Calculated properties

| formula | space group | case | observed | theory | result |
|---|---|---|---|---|---|
| copper germanium sulfide | #20 | no spin | Cu2GeS3 (Cc): band gap = 1.65 eV (powder, 295 K, quantum-efficiency edge); Cu2GeS3 (tetragonal): density = 4.45 g/cm³ | HSE06 | calculated smallest valence-to-conduction band separation at the same k-point 1.44 eV; crystallographic density Dx 4.39 g/cm^3 |
| ScTeBr | #59 | - | - | HSE06 | calculated smallest valence-to-conduction band separation at the same k-point 1.39 eV |
| Rb₂BeSiO₄ | #5 | - | - | HSE06 | calculated smallest valence-to-conduction band separation at the same k-point 6.08 eV |
| Tl₂TeCl₆ | #148 | - | - | HSE06 | calculated smallest valence-to-conduction band separation at the same k-point 3.40 eV |
| cesium metaarsenite | #15 | - | - | HSE06 | calculated smallest valence-to-conduction band separation at the same k-point 4.00 eV |
| KBiOF₂ | #129 | - | - | HSE06 | calculated smallest valence-to-conduction band separation at the same k-point 5.04 eV |
| RbZn2SbTe | I4mm | - | - | HSE06 | calculated smallest valence-to-conduction band separation at the same k-point 0.88 eV; crystallographic density Dx 5.06 g/cm^3; decomposition energy ΔEd (compound minus competing phases) -2 meV per atom |
| NaTlTe₂ | #140 | - | - | HSE06 | calculated smallest valence-to-conduction band separation at the same k-point 0.41 eV |
| ZnGa2SnP4 | Pmm2 | - | - | HSE06 | calculated smallest valence-to-conduction band separation at the same k-point 1.60 eV; crystallographic density Dx 4.30 g/cm^3 |
| tetragonal TlInSe2 | I4/mcm | - | smallest direct gap = 1.36 eV (TlSe type, single crystal, forbidden direct transition, extrapolated to zero pressure, optical absorption) | r2SCAN+rVV10 | calculated smallest valence-to-conduction band separation at the same k-point 0.92 eV |
| tristrontium tungstate | #14 | - | - | r2SCAN | calculated smallest valence-to-conduction band separation at the same k-point 3.68 eV |
| Ca₂MgP₂ | #62 | - | - | r2SCAN+rVV10 | calculated smallest valence-to-conduction band separation at the same k-point 1.62 eV |